Task: estimate the DFT-HSE06 result for epsilon-Bi<sub>2</sub>O<sub>3</sub> (under biaxial strain of +3% in the (100) plane).
Answer: atomic volume 19.5 Å³ per atom
In experiments on unstrained Bi2O3 (Pccn), the volume is 17.62 Å³/atom (293 K, diffraction).

Task: estimate the DFT-PBEsol result for NiIn<sub>4</sub> (space group Pm-3m).
Answer: atomic volume 23.8 Å³ per atom

Task: estimate the PET-OMAD-S (machine-learned potential) result for CsCl-type CsI (space group Pm-3m).
Answer: longitudinal wave speed c<sub>L</sub> in a polycrystal 2.203 km/s, isotropic aggregate V<sub>S</sub> 1.311 km/s and elastic Debye temperature θ<sub>D</sub> 120.9 K
In experiments on it, the longitudinal speed of sound is 2.225 km/s (CsCl type, 286 K, Hill average of single-crystal elastic constants, ultrasonic pulse), the transverse speed of sound is 1.267 km/s (CsCl structure, polycrystal, derived from elastic constants and density, VRH average) and the Debye temperature is 101 K (calorimetric, approximate high-temperature limit).

Task: estimate the PBE0 result for Ca<sub>2</sub>Zn<sub>3</sub>S<sub>4</sub>Se (space group I-4m2).
Answer: atomic volume 24.4 Å³ per atom

Q: What does BLYP give for RhPtZnSn (space group Pmmm)?
A: The heat of formation is -0.30 eV/atom.

Q: What does DFT-r2SCAN give for CoPd<sub>3</sub> (space group P4/mmm) (under biaxial strain of +2% in the (001) plane)?
A: The net magnetic moment μ is 0.77 Bohr magnetons per atom.
In experiments on unstrained CoPd3 (alloy, Fm-3m), the saturation moment per atom is 0.85 μB (magnetic induction).

Q: What does DFT-r2SCAN give for Al4GaAs5 (space group Imm2) (remark: doubtful)?
A: The CBM effective mass is 0.32 m₀.

Q: What does DFT-HSE06 give for AgCuCdSiSe<sub>4</sub> (space group I-4) (+1.2% uniaxial strain parallel to [110])?
A: The calculated E<sub>g</sub> is 1.35 eV.

Q: What does PET-MAD-S 1.6 (machine-learned potential) give for NbSi<sub>3</sub>CGe<sub>3</sub> (space group Pmm2) (remark: without LO-TO splitting)?
A: The highest-frequency Γ mode without LO–TO splitting is 657 1/cm.

Q: What does HSE12s+SOC give for Ba4Mg2Sb3As (space group Cm)?
A: The calculated lowest direct band-gap energy E<sub>dir</sub> is 1.156 eV.

Q: What does PET-MAD-S 1.6 (machine-learned potential) give for ScRhPtAu (space group Pmmm)?
A: The lowest q = 0 optical phonon frequency ν<sub>opt</sub> (minus sign if imaginary) is 106.9 1/cm.

Task: estimate the DFT-r2SCAN result for Cd<sub>3</sub>HgZn<sub>2</sub>Te<sub>6</sub> (space group P3m1) (under an applied pressure of 1.5 GPa).
Answer: calculated E<sub>g</sub> 0.76 eV

Q: What does HISS+SOC give for ordered In<sub>0.75</sub>Al<sub>0.25</sub>Sb (space group P3m1)?
A: The calculated lowest direct band-gap energy E<sub>dir</sub> is 0.858 eV.

Task: estimate the DFT-PBEsol result for B<sub>4</sub>AlSb<sub>3</sub>As<sub>2</sub> (space group Imm2) (+2.25% uniaxial strain parallel to [001]).
Answer: atomic volume 17.8 Å³ per atom

Task: estimate the DFT-PBEsol result for ordered CsK<sub>1.5</sub>Na<sub>0.5</sub>H<sub>2</sub>F (space group C2).
Answer: ω<sub>max</sub>(Γ) of the simulation cell 870.8 1/cm

Task: estimate the HISS result for ordered Ta<sub>1.5</sub>Nb<sub>0.5</sub>Re (space group P4/mmm).
Answer: density of states within about 0.2 eV of the Fermi energy 0.331 states/eV per atom